1. ordered Mg0.25Zn0.75O [#156]: DFT (PBE) calculated lowest direct bandgap 1.390 eV; vs experiment: Mg0.25Zn0.75O (alloy, P63mc): band gap = 3.83 eV (film, optical absorption)
2. NiAs-type CrSb [P63/mmc]: DFT (LDA) enthalpy of formation 0.19 eV per atom; vs experiment: formation enthalpy = -5.999 kJ/mol (powder, 298 K, high-temperature direct synthesis calorimetry)
3. Al2CuIr [#123]: DFT (PBEsol) unit-cell parameter a 2.965 Å, lattice constant c 5.979 Å, mass per unit volume 9.782 g/cc, nearest-neighbor distance averaged over all atoms 2.567 Å, shortest Ir–neighbor distance in the first coordination shell 2.591 Å, distance from iridium to the furthest atom in its first coordination sphere 2.591 Å
4. CoNiO4Pd2 [#10], uniaxial ε_[001] = -4.5%, ε⊥ = 0: PET-OMat-S (machine-learned potential) energy relative to the unstrained structure 36.49 meV per atom, uniaxial normal stress (compression negative) -24.67 GPa
5. Cl2KTl [#164], at the lattice parameters of KTlBr2: hybrid DFT (HSE06) calculated lowest direct bandgap 4.540 eV
6. C2N5Ti6V [#160], (0001)-plane biaxial strain: +0.5%: PET-OMat-S (machine-learned potential) average volume per atom 9.7 Å^3/atom
7. ordered Zn0.25Cd0.75Se [#215]: DFT (PBEsol) GH 18.07 GPa, VRH Young's modulus 48.89 GPa, elastic stiffness coefficient c11 69.81 GPa, elastic stiffness coefficient c12 48.28 GPa, elastic stiffness coefficient c44 25.56 GPa
8. Cu3OSn [#115]: PET-OMat-S (machine-learned potential) elastic stiffness coefficient c11 83.90 GPa, elastic stiffness coefficient c12 162.8 GPa, elastic stiffness coefficient c13 71.54 GPa, elastic stiffness coefficient c33 89.97 GPa, elastic stiffness coefficient c44 13.02 GPa, frequency of the highest optical mode at Γ in the computed cell 353.0 cm^-1
9. Cu4OS [P-43m], -1% uniaxial strain along [111]: DFT (PBEsol) average volume per atom 15.6 Å^3/atom
10. cobalt(II) iodide [#164], 2 GPa: rev-vdW-DF2 electronic DOS in a window of about ±0.2 eV centered on the Fermi energy 0.729 states/eV per atom, ⟨vF⟩ 2.822 10⁵ m/s, spin polarization ratio near the Fermi energy 97.50 %, maximum local spin moment 0.905 μB
11. NbSbCl [R3m]: PBE+D3(BJ) unit-cell parameter a 3.168 Å, lattice constant c 23.06 Å, mass per unit volume 6.217 g/cc, nearest-neighbor distance averaged over all atoms 2.661 Å
12. ordered Sn0.0625Ge0.1875Si0.75 [#160]: DFT (PBEsol) calculated band gap 0.00 eV
13. PbGe [P63mc]: DFT (PBE) average volume per atom 33.1 Å^3/atom
14. rock-salt yttrium monoselenide, 1.5 GPa: DFT (PBEsol) average volume per atom 22.7 Å^3/atom; vs experiment: YSe (Fm-3m) at ambient pressure: volume = 23.76 Å³/atom (diffraction)
15. MgSnO2 [P4mm]: PBE0@PBE calculated lowest direct bandgap 3.611 eV
16. Ge2PdPt [#11], ε_[010] = -1.5%, uniaxial: DFT (LDA) electronic DOS in a window of about ±0.2 eV centered on the Fermi energy 0.260 states/eV per atom
17. ScTaB4 [Pmmm]: DFT (PBE) average volume per atom 9.4 Å^3/atom
18. ordered W0.5Mo0.5Te2 [#187], (0001)-plane biaxial strain: -1.5%: DFT (LDA) energy relative to the unstrained structure 6.095 meV per atom, avg. in-plane stress (+ = tension) -2.707 GPa
19. cubic PbHfO3 [Pm-3m], at 2 GPa: HSE06@PBE calculated lowest direct bandgap 3.520 eV; vs experiment: PbHfO3 (perovskite, Pbam) at ambient pressure: band gap = 3.4 eV (optical measurement)
20. cuprous oxide [#224]: hybrid DFT (HSE06) calculated lowest direct bandgap 1.948 eV; vs experiment: band gap = 2.17 eV (cuprite, single crystal, 1.2 K, optical absorption)
21. C4Mo2TaW [#187]: AM05 electronic DOS in a window of about ±0.2 eV centered on the Fermi energy 0.302 states/eV per atom
22. CdHgSSe [Pmm2], +2.4% biaxial strain in the (001) plane: vdW-DF-cx average volume per atom 26.9 Å^3/atom
23. BaSi2 [P6/mmm]: DFT (PBEsol) average volume per atom 24.1 Å^3/atom; vs experiment: volume = 26.87 Å³/atom (diffraction)
24. AuCdPdPt [#10]: PET-OMat-S (machine-learned potential) GH 38.58 GPa, VRH Young's modulus 106.2 GPa, polycrystalline Poisson's ratio ν (Hill average) 0.377, polycrystalline longitudinal sound velocity 3.622 km s⁻¹, transverse wave speed cT in a polycrystalline solid 1.610 km s⁻¹, Debye temperature ΘD from the average sound velocity 210.2 K